DFT results

Hg$_2$Ge (Fm-3m, no. 225) by PET-OMAD-S (machine-learned potential) (remark: without LO-TO splitting) => highest zone-center phonon 65 cm⁻¹
potassium bromoplatinite (P4/mmm, no. 123), biaxially strained by +1% in the (001) plane by HSE06@PBE => theoretical smallest direct gap 2.779 eV
VTaC$_2$ (P-6m2, no. 187) by r2SCAN meta-GGA => density of states within about 0.2 eV of the Fermi level 0.546 states/eV per atom, mean Fermi velocity 4.601 10⁵ m/s, Drude plasma energy (mean over directions) 5.449 eV, Drude plasma energy (in the basal plane) 4.639 eV, Drude plasma energy (along c) 6.785 eV, resistivity times mean free path, ρλ (mean over directions) 8.585 10⁻¹⁶ Ω m²
B1 cadmium monoxide, at a pressure of 8 GPa by r2SCAN meta-GGA => volume 12.6 Å³ per atom; vs experiment: CdO (Fm-3m) at ambient pressure: volume = 12.94 Å³/atom (diffraction)
rock-salt silver monochloride (Fm-3m, no. 225) by DFT (PBE) => volume 22.0 Å³ per atom; vs experiment: volume = 21.33 Å³/atom (diffraction)
tetragonal perovskite lead(II) titanate by DFT (PBE) (remark: doubtful) => electron effective mass 0.82 electron masses
Al$_2$InAs$_2$Sb (I-4m2, no. 119) by PET-OMAD-S (machine-learned potential) => lowest optical phonon at the zone centre (negative if imaginary) 59.40 cm⁻¹, mean lattice thermal conductivity at 300 K 18.32 W/(m K), lattice thermal conductivity across the c axis at 300 K 20.64 W/(m K), mean lattice thermal conductivity at 300 K with a single isotope of each element 18.43 W/(m K)
ScAgO2 (P63/mmc) by DFT (PBEsol) => bulk modulus 137 GPa
ThCr2Si2-type ScCo$_2$Si$_2$ by DFT (PBEsol) => bulk modulus 171 GPa
beryllium (P6$_3$/mmc, no. 194), biaxially strained by -1.5% in the (10-10) plane by r2SCAN meta-GGA => density of states within about 0.2 eV of the Fermi level 0.057 states/eV per atom, Drude plasma energy (mean over directions) 6.002 eV, resistivity times mean free path, ρλ (mean over directions) 18.50 10⁻¹⁶ Ω m², energy relative to the unstrained cell 4.062 meV/atom, mean in-plane stress, positive in tension -5.516 GPa
half-Heusler PtHfGe (F-43m, no. 216) by r2SCAN meta-GGA (remark: without LO-TO splitting) => highest zone-center phonon 182 cm⁻¹
Ba3SrS4 (Pm-3m) by DFT (PBEsol) => shear modulus (Hill average) 27.55 GPa, Young's modulus (Hill average) 69.36 GPa, highest zone-centre vibration of the computed cell 191.1 cm⁻¹, energy of mixing from BaS and SrS in the Fm-3m structure 24.29 meV/atom, Poisson's ratio (Hill average) 0.259, longitudinal speed of sound in a polycrystal 4.468 km/s